Simulation summary

DFT (r2SCAN) predicts that Ni6Be5B (Cmmm, No. 65) has a nearest neighbours (Ni–B) of 2.17 Å and a nearest neighbours (Ni–Be) of 2.20 Å.

r2SCAN+U gives CaCo2O4 (Cmcm) a formation energy of -1.77 eV per atom.

DFT (r2SCAN) gives YAu2InGa (P4/nmm) a mean Bader charge (Y) of 1.81 e, a mean Bader charge (Au) of -1.22 e, a mean Bader charge (In) of 0.33 e and a mean Bader charge (Ga) of 0.30 e.

DFT (r2SCAN) gives La3Pd2Cu (P4/mmm, No. 123) a nearest neighbours (La–Cu) of 3.16 Å and a nearest neighbours (La–Pd) of 3.18 Å.

DFT (r2SCAN) gives PrFe2Ge2 (I4/mmm) a field gradient Vzz (Fe) of -0.68 ×10²¹ V/m², a field gradient's asymmetry (Fe) of 0.00, a field gradient Vzz (Ge) of 8.39 ×10²¹ V/m², a field gradient's asymmetry (Ge) of 0.00, a quadrupole coupling size (Ge) of 39.8 MHz and a highest NQR line (Ge) of 6.63 MHz.

r2SCAN+rVV10 gives C10H9N3OS (P-1, No. 2) a distance to the next valence band of 0.06 eV.

r2SCAN+rVV10 gives Rb2U2TiS6 (C2/m) a nearest neighbours (Ti–S) of 2.54 Å, a nearest neighbours (U–S) of 2.73 Å and a nearest neighbours (Rb–S) of 3.29 Å.

DFT (r2SCAN) gives SrCaCuS3 (Cmcm, No. 63) a formation energy of -1.63 eV per atom.

DFT (r2SCAN) predicts that CaCuAs2 (Pnma, No. 62) has a formation energy of -0.68 eV per atom.

r2SCAN+rVV10 gives Ca6SiBi2 (P-62m) an electrons per atom (filled shells, Si 3p) of 4.3, a band centre from the Fermi level (filled shells, Si 3p) of -1.92 eV, an electrons per atom (filled shells, Bi 6s) of 1.8, a band centre from the Fermi level (filled shells, Bi 6s) of -11.13 eV, an electrons per atom (filled shells, Bi 6p) of 4.9 and a band centre from the Fermi level (filled shells, Bi 6p) of -2.60 eV.

r2SCAN+U gives FeAl2TeO8 (Cmmm, No. 65) a gap slope with pressure of 18.4 meV/GPa, a calculated gap slope with log volume of -4.02 eV, a calculated least direct gap slope with log volume of -4.09 eV, a log moment slope with log volume of 0.65 and a hydrostatic bulk modulus of 218 GPa.

r2SCAN+rVV10 gives C12H16Cl2N4Ni (P2_1/c, No. 14) a mean Bader basin volume (N) of 12.7 Å³, a mean Bader basin volume (H) of 5.2 Å³, a mean Bader basin volume (Ni) of 9.5 Å³, a mean Bader basin volume (C) of 10.8 Å³ and a mean Bader basin volume (Cl) of 31.8 Å³.

DFT (r2SCAN) predicts that PtB (I4/mmm) has an electrons per atom (filled shells, Pt 5d) of 8.7, a band centre from the Fermi level (filled shells, Pt 5d) of -4.60 eV, an electrons per atom (filled shells, B 2p) of 2.5 and a band centre from the Fermi level (filled shells, B 2p) of -5.02 eV.

DFT (r2SCAN) predicts that MgMn4Pd5 (Pmmm, No. 47) has a states at the Fermi level of 0.19 per eV per atom.

DFT (r2SCAN) predicts that Ca2Cu3ZnAl4 (P-4m2, No. 115) (remark: metallic, and in good metals electrons carry most of the heat) has a bulk over shear modulus of 2.61, a longitudinal sound speed of 5.28 km/s, a transverse sound speed of 2.66 km/s, a mean sound speed of 2.98 km/s, a Debye temperature of 338 K and a minimum lattice thermal conductivity of 0.86 W/(m K).

r2SCAN+rVV10 predicts that C15H13Cl3EuN3O (P-1, No. 2) has a hole mass (at 25° from [10−1]) of 1.6 m_e, a hole mass (at 15° from [1−11]) of 4.0 m_e and a hole mass (at 14° from [111]) of 15 m_e.

r2SCAN+U+rVV10 gives Ca5MnBr12 (C2/m, No. 12) an energy above hull of 8 meV/atom and a density of 3.58 g/cm³.

r2SCAN+rVV10 predicts that RbGdCdSe3 (Cmcm, No. 63) has an electron effective mass of 33.00 electron masses.

DFT (r2SCAN) gives tetragonal CrB (I4_1/amd, No. 141) a volume of 8.2 Å³ per atom. When CrB (Cmcm) is measured, the volume is 8.55 Å³/atom (diffraction).

r2SCAN+rVV10 predicts that CsRbGeI4 (I4mm, No. 107) has a formation energy of -1.13 eV per atom.

DFT (r2SCAN) gives W3TeO12 (P1, No. 1) a nearest neighbours (W–O) of 1.78 Å and a nearest neighbours (Te–O) of 1.91 Å.

r2SCAN+rVV10 predicts that Rb3Na2US6 (C2/m, No. 12) has a states at Fermi level with spin-orbit coupling of 0.79 per eV per atom.

r2SCAN+U predicts that BiCuIrO5 (P-1, No. 2) has an energy above hull of 20 meV/atom, a density of 9.46 g/cm³ and a formation energy with spin-orbit coupling of -0.992 eV/atom.

r2SCAN+rVV10 predicts that SeF (P1, No. 1) has a distance to the next valence band of 0.49 eV.